Crystal & Symmetry & System & Method & Remark & Result & experiment \\
\hline
KCr3S5 & C2/m & neutral S vacancy (site 4 of 5), 36-atom cell, from the pure elements & hybrid DFT (HSE06) & not the ground state; doubtful: it includes the strain energy of another functional's geometry & E$_{f}$ 2.70 eV & - \\
Al$_{3}$Co$_{2}$Cu & P4/mmm & (101) surface, 8.1 Å thick film & hybrid DFT (HSE06) & doubtful: the cells may be in different spin or electronic states, so their differences needn't come from the stated change & vacuum work function 4.28 eV & - \\
YB4 & P4/mbm & P substituting for B (site 1 of 3), 1 in 32 & DFT (r2SCAN) & - & substitution energy 3.59 eV & - \\
Al$_{8}$FeRh$_{2}$ & - & (001) slab, slab thickness of about 11 Å, indexed in the ordered cell, Al atoms nearest the surface replaced with In & DFT (PBEsol) & doubtful & magnetization M 0.03 μ_B/atom & - \\
face-centered cubic platinum & - & substitutional Sn dopant, 1-in-27 replacement & DFT (r2SCAN) & - & D(E) averaged from about 0.4 eV below to about 0.4 eV above E$_{F}$ 1.283 states/eV per atom & - \\
Mn3Fe & P63/mmc & (0001) surface, 11.7 Å film & DFT (r2SCAN) & - & D(E) averaged from about 0.2 eV below to about 0.2 eV above E$_{F}$ 0.957 states/eV per atom & - \\
AuNb$_{2}$Ti$_{5}$ & I4/mmm & - & TM & - & D(E) averaged from about 0.4 eV below to about 0.4 eV above E$_{F}$ 1.510 states/eV per atom & - \\
MnNiO$_{6}$Sc$_{2}$ & P2$_{1}$/c & (010) surface, 5.3 Å thick film & HISS & not the ground state & magnetization M 0.50 μ_B/atom & - \\
hexagonal Mn3Sn & P63/mmc & Zn substituting for Sn, 1 in 6 & HISS & - & D(E) averaged from about 0.4 eV below to about 0.4 eV above E$_{F}$ 0.417 states/eV per atom; degree of spin polarisation around E$_{F}$ -55.48 %; net spin magnetization integrated over the cell 75.51 μ_B; largest single-site spin moment (m$_{max}$) 4.307 μ_B & - \\
IrTa & Pmma & Mo substitutional on Ir (site 2 of 2), 1-in-12 replacement & DFT (r2SCAN) & doubtful: the cell, or its vacuum, may be too small for this result & D(E) averaged from about 0.4 eV below to about 0.4 eV above E$_{F}$ 0.681 states/eV per atom & - \\
FrNa2Cu3P2 & R-3m & Cs substituting for Fr, 1 in 4 & hybrid DFT (HSE06) & doubtful: it includes the strain energy of another functional's geometry & substitution energy -0.17 eV & - \\
Ti5Ir6Zn & C2/m & neutral Zn-on-Ti antisite (site 3 of 3), 24-atom cell & DFT (PBEsol) & - & D(E) averaged from about 0.4 eV below to about 0.4 eV above E$_{F}$ 0.533 states/eV per atom & - \\
Sc2Se3 & P21/m & (010) surface, 7.6 Å film & mBEEF & - & electron affinity 4.43 eV & - \\
ordered In$_{0.5}$Ga$_{0.5}$S & P2$_{1}$/m & (010) surface, 7.3 Å thick film & hybrid DFT (HSE06) & - & electron affinity 3.22 eV & - \\
Li4Ba4BiSb3 & I4mm & - & hybrid DFT (HSE06) & - & calculated E$_{gap}$ 0.73 eV & - \\
TaNb4Si3 & C2/c & Ge substituting for Si (next to 8 Nb and 2 Si), 1 in 12 & DFT (r2SCAN) & - & lattice parameter a 11.25 angstrom; cell parameter along the b axis 10.03 angstrom; unit-cell parameter c 5.105 angstrom; average distance from the dopant site to its 10 nearest neighbors 2.664 angstrom; relative change in volume per atom 0.427 % & - \\
AlAu$_{2}$LaZn & - & (100) slab, ca. 8 Å thick & DFT (r2SCAN) & - & vacuum work function 3.77 eV & - \\
MnCr3Pt12 & Im-3m & - & DFT (r2SCAN) & - & formation enthalpy -0.38 eV per atom & - \\
TiAu4Zn3 & P4/mmm & neutral Au vacancy, 32-atom cell & HSEsol & - & D(E) averaged from about 0.4 eV below to about 0.4 eV above E$_{F}$ 0.389 states/eV per atom & - \\
orthorhombic silver gallium diselenide & - & - & hybrid DFT (HSE06) & - & mean atomic volume 25.2 Å³/atom & AgGaSe2 (I-42d): volume 24.42 Å³/atom (diffraction) \\
Co$_{2}$Ta & Fd$\bar{3}$m & - & PBEsol+DMFT & - & maximum PM-phase persistent d-shell moment 0.230 μ_B; maximum instantaneous local moment of a d shell 1.477 μ_B & - \\
Ga2Al4P3As3 & P3m1 & - & PBEsol+D3(BJ) & - & calculated widest DOS gap near the Fermi level E$_{F}$ 1.114 eV; calculated gap between the highest occupied and lowest unoccupied levels 1.114 eV & - \\
Br$_{5}$KTl$_{4}$ & Immm & Cl substitutional on Br (site 1 of 3), 1-in-15 replacement & hybrid DFT (HSE06) & doubtful: it includes the strain energy of another functional's geometry & substitution energy -0.16 eV & - \\
L12 FePd$_{3}$ & - & Bi substitutional on Pd, 1-in-24 replacement & hybrid DFT (HSE06) & doubtful & net spin magnetization integrated over the cell 34.24 μ_B & - \\
ordered Hf$_{1.5}$Zr$_{0.5}$CN & R3m & (11$\bar{2}$0) surface, 8.1 Å thick film & r2SCAN+SOC & - & D(E) averaged from about 0.2 eV below to about 0.2 eV above E$_{F}$ 0.296 states/eV per atom & - \\
ScTiIr & Pnma & (001) surface, 7.7 Å film & DFT (r2SCAN) & - & vacuum work function 3.22 eV & - \\
AlIn$_{5}$P$_{4}$Sb$_{2}$ & P1 & - & hybrid DFT (HSE06) & - & calculated widest DOS gap near the Fermi level E$_{F}$ 0.492 eV; calculated gap between the highest occupied and lowest unoccupied levels 0.492 eV & - \\
C$_{2}$Sc$_{4}$SeSn & P$\bar{6}$m2 & neutral Sc vacancy (site 1 of 2), 32-atom supercell, referenced to the pure elements & DFT (PBEsol) & - & E$_{f}$ 6.24 eV & - \\
Cr$_{2}$Nb$_{5}$V & C2 & - & DFT (PBEsol) & - & avg. distance from V to its 14 NNs 2.894 angstrom; avg. distance from Nb to its 14 NNs 2.901 angstrom & - \\
Al$_{2}$InN$_{4}$Y & P3m1 & Ge substitutional on Al (site 1 of 2), 1 in every 8, with +3% equibiaxial strain parallel to (0001) in the ordered crystal's frame & hybrid DFT (HSE06) & - & calculated widest DOS gap near the Fermi level E$_{F}$ 1.889 eV; calculated gap between the highest occupied and lowest unoccupied levels 0.000 eV & - \\
ScMnNi3Cu3 & R3 & - & DFT (r2SCAN) & - & mean atomic volume 12.8 Å³/atom & - \\
CrO$_{6}$Pd$_{2}$ & - & neutral O vacancy (next to 1 Cr and 2 Pd) in a sheet, 27-site supercell & PBEsol+U & - & net spin magnetization integrated over the cell 6 μ_B; largest single-site spin moment (m$_{max}$) 2.439 μ_B & - \\